Calculated properties

Cu₃SrO₄ in Pm3̄n, No. 223, Sb on the Cu site, 1 of 12 replaced; r2SCAN+SOC; substitution energy: -0.30 eV
Zn₇Ag₅La in C2, No. 5; HSE (remark: doubtful: it includes the strain energy of another functional's geometry); energy of formation: -0.11 eV/atom
SnCuNiSc in F4̄3m, No. 216; mBEEF; volume: 15.5 Å³/atom
Ag₄Si in P4̄2₁c, No. 114; SCC-DFTB (tight binding); volume: 19.2 Å³/atom
AgCu2Sn4, (10-11) film, about 7 Å thick (on the ordered crystal's own axes); DFT-LDA; work function: 4.27 eV
ordered TiMo₀.₅W₀.₅Ge₂Si₂ in C222, No. 21; r²SCAN; density: 7.390 g/cm³; mean distance to the nearest neighbour: 2.542 Å; lattice constant a: 8.525 Å; lattice constant b: 8.643 Å; lattice constant c: 4.747 Å; mean distance from W to its 10 nearest neighbours: 2.715 Å
Sc₂C in P3̄m1, No. 164, Ca on the Sc site, 1 of 18 replaced; r²SCAN; substitution energy: 1.30 eV
Ba2SrLu4O9 in R32; r²SCAN; energy of formation: -3.50 eV/atom
HgSb2 in I41/amd; r2SCAN+SOC (remark: doubtful: it includes the strain energy of another functional's geometry); energy of formation: 0.13 eV/atom
SnCoCu₂Se₄ in I4̄2m, No. 121, Bi on the Sn site, 1 of 4 replaced; DFT-LDA (remark: doubtful); substitution energy: 0.63 eV
AlAgO₂ in P6₃/mmc, No. 194, Li on the Al site, 1 of 8 replaced; SCAN; net spin moment of the cell: 2 μB; largest spin moment on one atom: 0.144 μB
Ti₅C₂N₃ in Immm, No. 71; PET-MAD-S 1.6 (machine-learned potential); shear modulus (Hill average): 169.1 GPa; Young's modulus (Hill average): 416.5 GPa; Poisson's ratio (Hill average): 0.231; longitudinal speed of sound in a polycrystal: 9.682 km/s; transverse speed of sound in a polycrystal: 5.724 km/s; elastic Debye temperature: 881.5 K; vs measured: Ti5C2N3 (alloy, Fm-3m): Young's modulus = 459 GPa (298 K, sound velocity), Poisson's ratio = 0.212 (298 K, sound velocity); TiC0.40N0.60 (rocksalt (B1), Fm-3m): shear modulus = 200 GPa (ceramic, 300 K, surface Brillouin scattering)